Calculated properties

Formula	Space group	System	Theory	Remark	Formation energy per atom [eV atom⁻¹]	expt.
Pb2ZrHfO6	No. 123	-	rSCAN	doubtful: it includes the strain energy of another functional's geometry	-2.79	-
lanthanum scandate	No. 11	-	MACE-MPA-0 (machine-learned potential)	-	-3.64	-
ordered W0.75Mo0.25O3	No. 123	-	r²SCAN	-	-2.21	-
MgZnSbI	No. 156	-	SevenNet-0 (machine-learned potential)	doubtful: it relaxed to a cell whose proportions differ from the given one's by over 8%	-0.38	-
6H-SiC	P63mc	started as P63mc	r²SCAN	-	-0.36	formation enthalpy = -65.2 kJ/mol, or -0.338 eV/atom (6H, 298 K)
B2 CuTi	-	-	RPBE	-	-0.04	CuTi (P4/nmm): formation enthalpy = -19.2 kJ/mol, or -0.0995 eV/atom (powder, high-temperature calorimetry)
NbP	P63/mmc	started as wurtzite	GGA-PBEsol	-	-0.58	-
RhPtO4	No. 47	-	GGA-PBE	-	-0.60	-
ordered CdS0.5Se0.5	No. 166	-	DFT-LDA	-	-0.51	-
Fe2P	P-62m	-	SevenNet-l3i5 (machine-learned potential)	-	-0.53	formation enthalpy = -161 kJ/mol (298 K)
Hf2ZrC2N	No. 156	-	SCAN	doubtful: it includes the strain energy of another functional's geometry	-1.45	-
ZrGeO4	P4/nbm	-	LAK	doubtful: it includes the strain energy of another functional's geometry	-2.85	-
Ru2RhCoAl4	No. 123	-	DFT-LDA	doubtful: it includes the strain energy of another functional's geometry	-0.75	-
La2FeAlO6	No. 148	-	GGA-PBE	doubtful: it includes the strain energy of another functional's geometry	-2.83	-
RbH2PO4	P21/m	-	GGA-PBE	-	-1.82	RbH2PO4 (I-42d): formation enthalpy = -1569.7 kJ/mol (298 K)
HfN	P63mc	-	PET-OMAD-S (machine-learned potential)	-	-1.53	HfN (B1, Fm-3m): formation enthalpy = -88.2 kcal/mol (298 K)